Simulation summary

Calculations on ScPb2NbO6 [Pmm2] (-1% biaxial strain in the (010) plane) with PBEsol yield an a of 3.962 angstrom, a lattice parameter b of 8.116 angstrom, a c of 4.190 angstrom, a crystallographic density Dx of 7.990 g/cm³, an average nearest-neighbor distance ⟨dNN⟩ of 2.036 angstrom and a shortest O–neighbor distance in the first coordination shell of 1.830 angstrom. Experiment gives unstrained YZn (CsCl type, Pm-3m) a = 3.577 Å (298 K). With PBEsol, we obtain for B2 YZn (+1% isotropic strain within the (111) plane) an a of 3.537 angstrom, a crystallographic density Dx of 5.790 g/cm³, an average nearest-neighbor distance ⟨dNN⟩ of 3.032 angstrom, a shortest Zn–neighbor distance in the first coordination shell of 3.032 angstrom, a distance from Zn to its farthest first-shell neighbor of 3.074 angstrom and a lattice strain Δd/d0 of the (111) planes of -0.530 %. Calculations on ordered MgS0.8Se0.2 [R3m, no. 160] with PBEsol yield a hole eff. mass (directional harmonic avg.) of 0.699 m₀. With PBEsol, we obtain for Cs4TiGeCl12 [R-3m, no. 166] an a of 7.218 angstrom, a c of 35.32 angstrom, a crystallographic density Dx of 3.369 g/cm³ and an average nearest-neighbor distance ⟨dNN⟩ of 2.611 angstrom. With r²SCAN+D3(BJ), we obtain for SnW2MoS8 [P3m1, no. 156] (uniaxial [11-20] strain of -1%) (remark: doubtful: the gap is so narrow that the bands may be crossed or inverted) a calculated band-gap energy of 0.10 eV. Calculations on Sr2SeSO6 [Pm, no. 6] with r2SCAN yield a calculated minimum direct band gap of 4.233 eV. Calculations on Pb3ZrTi2O9 [Cmmm] with LDA yield a cell volume per atom of 12.5 Å³/atom. Experimentally, unstrained Pt3Ge2 (Pnma) has a volume of 15.83 Å³/atom (diffraction). Calculations on Pt3Ge2 [Cmcm, no. 63] (uniaxial [010] strain of -2.4%) with SevenNet-0 (machine-learned potential) yield a cell volume per atom of 16.6 Å³/atom. Calculations on Li2PdO2 [Immm, no. 71] (uniaxial [010] strain of -1.5%) with GW (G0W0 from PBEsol) yield a calculated band-gap energy of 2.93 eV. Calculations on AlBN2 [P-4m2, no. 115] (+2% biaxial strain in (100), no Poisson relaxation) with PBEsol (remark: doubtful) yield a hole eff. mass (directional harmonic avg.) of 0.700 m₀. With PBE, we obtain for ZrCrMnOs [I-4m2, no. 119] a formation enthalpy of 0.06 eV per atom. Calculations on sodium oxide (Na2O) [Pn-3m, no. 224] with PET-OMat-S (machine-learned potential) yield a lowest ω_opt(Γ) (< 0 if imaginary) of -49.46 cm⁻¹.